Simulation summary

As measured, EuO (Fm-3m) has a bulk modulus of 92 GPa.
Task: estimate the HSEsol result for rock-salt EuO.
Answer: bulk modulus 102 GPa

Experimentally, Ba (Im-3m) has a shear modulus of 5 GPa, a Young's modulus of 12.4 GPa (bcc), a Poisson's ratio of 0.28 (bcc), a C11 of 12.6 GPa (single crystal) and a C12 of 8 GPa (single crystal).
Task: estimate the rev-vdW-DF2 result for Ba (space group Im-3m).
Answer: isotropic shear modulus 6.07 GPa, isotropic Young's modulus 14.9 GPa, isotropic Poisson's ratio 0.232, elastic constant C11 12.5 GPa, elastic constant C12 7.7 GPa and elastic constant C13 7.7 GPa

Task: estimate the DFT (PBEsol) result for Tl3CuNb2Se12 (space group #14).
Answer: lattice constant a 9.536 Å, lattice constant b 13.187 Å, lattice constant c 16.724 Å and cell angle β 118.16 degrees

Measurements on Li2Se (Fm-3m) find a volume of 18.05 Å³/atom (diffraction).
Q: What does DFT (PBE) give for antifluorite Li2Se (space group Fm-3m)?
A: The volume is 18.1 Å³/atom.

Experimentally, Mg2Si (Fm-3m) has a zone-centre LO phonon of 350 cm⁻¹ (300 K, free-carrier Drude term subtracted, dispersive Fourier reflection spectroscopy).
Task: estimate the revPBE+D3 result for Mg2Si (space group Fm-3m).
Answer: highest phonon at Γ with LO-TO splitting 367 cm⁻¹ and LO phonon at Γ 367 cm⁻¹

In experiments on MgS (Fm-3m), the zone-centre TO phonon is 237 cm⁻¹ (NaCl type).
Task: estimate the BLYP result for rock-salt MgS (space group #225).
Answer: TO phonon at Γ 190 cm⁻¹

Measurements on Ni2Si (Pnma) find a formation enthalpy of -132 kJ/mol (anti-PbCl2 type, low-temperature form, 298 K).
Task: estimate the DFT (r2SCAN) result for orthorhombic Ni2Si.
Answer: formation energy -0.53 eV/atom

Q: What does HSEsol give for trigonal Mg3Bi2?
A: The computed least direct gap is 0.37 eV.

Q: What does RPBE give for RTP (RbTiO(PO4))?
A: The formation energy is -2.44 eV/atom.

Measurements on TiPd3 (P63/mmc) find a formation enthalpy of -260 kJ/mol (powder, direct synthesis calorimetry).
Q: What does revPBE+D3 give for D024 TiPd3 (space group #194)?
A: The formation energy is -0.69 eV/atom.

In the lab, TbVO4 (I41/amd) shows a volume of 13.58 Å³/atom (diffraction).
Q: What does optB88-vdW give for TbVO4 (space group #141)?
A: The volume is 13.6 Å³/atom.

Q: What does hybrid DFT (HSE06) give for Cu3PS4 (space group #31)?
A: The computed band gap is 2.47 eV.

Q: What does BEEF-vdW give for YbP (space group #225)?
A: The magnetic moment is 0.00 μB/atom.

Experimentally, CuTe (Pmmn) has a formation enthalpy of -23.5 kJ/mol (give or take 0.016, at 298 K, from the electromotive force of cells).
Task: estimate the BEEF-vdW result for vulcanite CuTe (space group #59).
Answer: formation energy -0.06 eV/atom

Q: What does hybrid DFT (HSE06) give for Tl2Hg3S4 (space group #15)?
A: The lattice constant a is 12.023 Å, the lattice constant b is 6.717 Å, the lattice constant c is 13.652 Å and the cell angle β is 110.50 degrees.

Q: What does RPA give for kagome CsTi3Bi5 (r2SCAN+rVV10 optimized structure) (remark: Reuss's bound; only a stand-in for this quantity)?
A: The bulk modulus is 24 GPa.

Q: What does DFT (r2SCAN) give for olivine-type LiMgPO4 (r2SCAN+rVV10 optimized structure)?
A: The electronic permittivity is 2.59.

In experiments on CdF2 (Fm-3m), the formation enthalpy is -700 kJ/mol (298 K, thermochemical tables).
Q: What does vdW-DF3-opt2 give for fluorite CdF2 (space group Fm-3m)?
A: The formation energy is -2.30 eV/atom.

Q: What does evGW0 give for K2S (space group Fm-3m) (on the r2SCAN+rVV10 structure)?
A: The computed least direct gap is 4.83 eV.

Q: What does PBE+D3 give for HfAg (space group #129)?
A: The lattice constant a is 3.404 Å and the lattice constant c is 6.564 Å.

Measurements on FeB (Pnma) find a saturation moment per atom of 0.56 μB (FeB type, bulk magnetic measurements).
Task: estimate the AM05 result for β-FeB (space group #62).
Answer: magnetic moment 0.55 μB/atom

As measured, CrB2 (P6/mmm) has a formation enthalpy of -0.434 eV/atom (298 K).
Q: What does r2SCAN+D3 give for AlB2-type CrB2?
A: The formation energy is -0.37 eV/atom.

Q: What does vdW-DF3-opt2 give for CdSiP2 (space group I-42d)?
A: The volume is 21.2 Å³/atom.

Experimentally, Sc2Co (I4/mcm) has a = 6.377, c = 5.618 Å (diffraction).
Q: What does r2SCAN+D3 give for Sc2Co (space group I4/mcm)?
A: The lattice constant a is 6.277 Å and the lattice constant c is 5.582 Å.